Compound & Space group & Case & Method & Remark & Result & experiment \\
\hline
TiNbCN & P3m1 & - & vdW-DF-cx & doubtful: it includes the strain energy of another functional's geometry & energy of formation -1.00 eV per atom & - \\
wurtzite AlP & P63mc & - & DFT (PBE) & - & calculated widest gap near the Fermi level 1.959 eV; calculated gap between filled and empty levels 1.959 eV & AlP (zincblende, F-43m): band gap = 2.43 eV (300 K, indirect) \\
Cu$_{4}$SnP$_{10}$ & #160 & - & r2SCAN meta-GGA & - & calculated widest gap near the Fermi level 0.585 eV; calculated gap between filled and empty levels 0.585 eV & - \\
AlIn$_{3}$Ga$_{2}$As$_{6}$ & #1 & - & r2SCAN meta-GGA & - & density 5.215 g/cm³; mean distance to the nearest neighbour 2.499 Å; lattice constant a 7.208 Å; lattice constant b 7.210 Å; lattice constant c 7.211 Å; mean distance from In to its 4 nearest neighbours 2.629 Å & - \\
Na$_{2}$Bi$_{2}$S$_{3}$Te & #8 & (010) surface, 6.3 Å film & DFT (PBE) & - & surface energy 0.50 J/m² & - \\
Ge4SSeTe2 & Cm & (010) face, film thickness 4.0 Å & HSE06@PBE & - & calculated smallest direct gap 1.292 eV & - \\
β-silicon nitride & - & Sn$_{\mathrm{Si}}$ center, 1 in 12 & DFT (PBE) & - & lattice constant a 7.760 Å; lattice constant c 2.970 Å; mean distance from the doped site to its 4 nearest neighbours 1.986 Å; change in volume per atom 4.226 % & - \\
half-Heusler TiNiSi & - & (110) surface, 9.9 Å film & DFT (PBEsol) & - & ionization potential 4.19 eV & - \\
FeB-type MnB & Pnma & - & DFT (PBE) & - & net moment 0.90 μB per atom & saturation moment per atom = 0.96 μB (extrapolated to 0 K) \\
rock-salt lead telluride & #225 & - & revTPSS & - & volume 34.1 Å³ per atom & volume = 33.36 Å³/atom (120 K, diffraction) \\
AlGa$_{3}$N$_{4}$ & #221 & - & DFT-LDA & doubtful & mean electronic relative permittivity 7.429; long-wavelength refractive index (mean over directions) 2.726 & - \\
iron (Fe) & - & (110) slab, about 14 Å thick, with Ni for the outermost Fe & DFT (PBEsol) & - & net moment 1.81 μB per atom & - \\
Pb$_{2}$SSe & #166 & (11-20) surface, 6.4 Å film & PET-MAD-S 1.6 (machine-learned potential) & - & surface energy 0.61 J/m² & - \\
Si$_{2}$GeSn & #25 & V$_{\mathrm{Si}}^{0}$ center (next to 2 Si and 2 Sn), under +2% of biaxial strain in the (001) plane ({001} on the underlying tetragonal axes), 32-atom cell & DFT-LDA & - & mean outward shift of the defect site's first shell of neighbours -0.261 Å; largest shift of a host atom 0.486 Å & - \\
tantalum pentoxide (Ta$_{2}$O$_{5}$) & #65 & (010) surface, 6.5 Å film & WC & - & electron affinity 3.72 eV & Ta2O5 (phase not stated): electron affinity = 3.3 eV \\
Sc$_{2}$InGaO$_{6}$ & #146 & - & DFT (PBEsol) & - & bulk modulus 186 GPa & - \\
rock-salt lead selenide & #225 & (001) surface, 15.4 Å film & HSE06 hybrid DFT & - & calculated smallest direct gap 1.098 eV & bulk PbSe (rocksalt, Fm-3m): smallest direct gap = 0.29 eV (300 K) \\
CoNiB$_{2}$ & #38 & (010) surface, 5.7 Å film & DFT (PBEsol) & - & mean distance to the nearest neighbour 1.903 Å; distance between the film's outermost nuclei 4.174 Å; shortest distance between two atoms 1.747 Å & - \\
GaSn & #119 & (100) surface, 8.3 Å film & DFT-LDA & - & density of states within about 0.2 eV of the Fermi level 0.696 states/eV per atom & - \\
Ag3Sb & Pmmn & (100) surface, 4.8 Å film & PBE+D3(BJ) & doubtful: it includes the strain energy of another functional's geometry & surface energy 0.95 J/m² & - \\
wurtzite cadmium telluride & - & (11-20) surface, 9.4 Å film & DFT (PBE) & - & calculated smallest direct gap 1.573 eV & CdTe (wurtzite, P63mc): band gap = 1.53 eV (nanostructure, micro-photoluminescence) \\
Hf$_{3}$ZrN$_{4}$ & #47 & - & DFT-LDA & - & density of states within about 0.4 eV of the Fermi level 0.302 states/eV per atom & - \\
SnGeSe$_{4}$ & #10 & atomically thin sheet, 1 layer & DFT-LDA & doubtful: it includes the strain energy of another functional's geometry & energy of formation -0.17 eV per atom & - \\
TiSi & - & (010) film, about 8 Å thick, with Ta for the outermost Ti & r2SCAN meta-GGA & - & work function 3.87 eV & - \\
FeCu & P4/mmm & - & DFT (PBEsol) & - & resistivity times mean free path, ρλ (along c) 7.417 10⁻¹⁶ Ω m² & - \\
WSSe & #187 & vanadium substitutional on W (next to 6 S), 1 in 8 & PBE+D3(BJ) & - & substitution energy -0.25 eV & - \\
hafnium titanate (HfTiO$_{4}$) & #119 & vanadium substitutional on Ti, 1 in 5 & DFT (PBEsol) & - & lattice constant a 3.877 Å; lattice constant c 10.02 Å; mean distance from the doped site to its 6 nearest neighbours 1.938 Å; change in volume per atom -0.595 % & - \\
SnSi$_{5}$C$_{6}$ & #156 & - & PET-MAD-S 1.6 (machine-learned potential) & - & energy of formation -0.06 eV per atom & - \\
TeSe & #5 & (100) surface, 22.3 Å film & DFT (PBEsol) & - & electron affinity 4.84 eV & - \\
Sc$_{5}$InN$_{6}$ & #164 & - & DFT (PBEsol) & doubtful & static permittivity 52.5 & - \\
LuScPt$_{2}$Bi$_{2}$ & #160 & - & PET-OMAD-S (machine-learned potential) & - & shear modulus (Hill average) 45.22 GPa; Young's modulus (Hill average) 117.8 GPa; elastic constant C11 161.4 GPa; elastic constant C12 69.45 GPa; elastic constant C13 67.67 GPa; elastic constant C33 163.7 GPa & - \\
Mg$_{2}$SnGeO$_{6}$ & #146 & V$_{\mathrm{Ge}}^{0}$ center, 40-atom cell, from the pure elements & r2SCAN meta-GGA & doubtful: it includes the strain energy of another functional's geometry & defect formation energy 11.84 eV & - \\